Calculated properties

Q: What does DFT-LDA give for Ca1 Cd4 P4 Sr1 in C2/m, No. 12?
A: The volume is 22 Å³/atom.

Task: estimate the DFT (r2SCAN) result for Cu2 Sb1 Sn1 in P$\bar{6}$m2, No. 187.
Answer: volume 19 Å³/atom

Task: estimate the PET-MAD-S 1.6 (machine-learned potential) result for In1 N2 Sc1 in R3m, No. 160 (pressure: 5 GPa).
Answer: volume 15 Å³/atom

Task: estimate the DFT (PBEsol) result for fluorite-type PtAl$_{2}$ ((110)-plane biaxial strain: +3%) (remark: without LO-TO splitting).
Answer: highest zone-center phonon frequency 297 cm-1

Task: estimate the AM05 result for Zr2Ag in I4/mmm.
Answer: volume 21 Å³/atom
In experiments on it, the volume is 21.08 Å³/atom (diffraction).

Q: What does DFT (PBEsol) give for rock salt KH?
A: The bulk modulus is 15 GPa.
Measurements on it find a bulk modulus of 15.6 GPa (powder, high-pressure X-ray diffraction).

Task: estimate the DFT-LDA result for rock salt LaTe ((111)-plane biaxial strain: -4.5%).
Answer: volume 31 Å³/atom
Measurements on unstrained LaTe (Fm-3m) find a volume of 33.22 Å³/atom (diffraction).

Task: estimate the DFT (PBEsol) result for L12 VIr$_{3}$.
Answer: density of states within about 0.4 eV of the Fermi level 0.661 states/eV per atom, shear modulus (Hill average) 238.0 GPa, Young's modulus (Hill average) 584.2 GPa, elastic constant C11 595.5 GPa, elastic constant C12 237.7 GPa and elastic constant C44 288.2 GPa

Q: What does DFT (PBEsol) give for zinc blende ZnS in F$\bar{4}$3m, No. 216 ([001]–[110] shear strain: +2.25%)?
A: The computed smallest direct gap is 2.026 eV.
In experiments on unstrained ZnS (sphalerite, F-43m), the band gap is 3.6 eV.

Q: What does DFT (PBEsol) give for Cd1 S2 Zn1 in P6$_{3}$mc, No. 186 (remark: without LO-TO splitting)?
A: The highest zone-center phonon frequency is 339 cm-1.

Task: estimate the GW (G0W0@PBEsol) result for rock salt PbSe in Fm$\bar{3}$m, No. 225 (+1.2% [001] uniaxial strain).
Answer: computed band gap 0.6 eV
Experiment gives unstrained PbSe (Fm-3m) a band gap of 0.26 eV (295 K, optical absorption edge).

Task: estimate the DFT (PBEsol) result for Ga2 Hg1 in Fm$\bar{3}$m, No. 225.
Answer: density 8.646 g/cm³, mean distance to the nearest neighbour 2.768 Å, lattice constant a 6.393 Å and mean distance from the Hg site to its 8 nearest neighbours 2.768 Å

Q: What does DFT (PBEsol) give for Al1 B1 P2 in R3m, No. 160?
A: The volume is 16 Å³/atom.

Q: What does DFT (PBE) give for C1 N2 Ta2 V1 in P3m1, No. 156?
A: The density of states within about 0.2 eV of the Fermi level is 0.494 states/eV per atom.

Task: estimate the DFT (PBEsol) result for TiNi2Al in Fm-3m.
Answer: volume 12 Å³/atom

Q: What does RPBE give for InGaAlP3 in P3m1?
A: The hole mass (harmonic mean over directions) is 0.264 m_e.